Computed values

chalcopyrite BeSiN2 [I-42d], (110) surface, 10.1 Å film | DFT-PBE | electron affinity 3.7 eV
(010) In$_{2}$AlP$_{2}$As surface [Cm, monoclinic], d$_{slab}$ = 10.3 Å | PBE+D3 | electron affinity 4.0 eV
(110) ordered chalcopyrite ZnSnP$_{2}$ surface, d$_{slab}$ = 6.0 Å | PBEsol+D3 | electron affinity 5.1 eV; vs experimental value: ZnSnP2 (chalcopyrite, I-42d): electron affinity 4.25 eV
BiSbSeTe$_{2}$ [R3m, rhombohedral], freestanding sheet, N = 3 layers | hybrid DFT (HSE06) (remark: doubtful) | electron affinity 4.7 eV
(010) ordered K$_{0.8}$Na$_{0.2}$Cl surface [Immm, orthorhombic], d$_{slab}$ = 12.3 Å | DFT (LDA) | electron affinity 1.3 eV
wurtzite ZnO [P63mc], (10-10) surface, 11.4 Å film | DFT (LDA) | electron affinity 5.4 eV; vs experimental value: electron affinity 4.6 eV ((10-10) face)
Ga6TeSe2S3, sheet | HSE06@PBE (remark: doubtful) | electron affinity 4.0 eV
(11-20) ordered Mg$_{0.5}$Zn$_{0.5}$O surface [R3m, rhombohedral], d$_{slab}$ = 6.5 Å | DFT-PBE | electron affinity 3.6 eV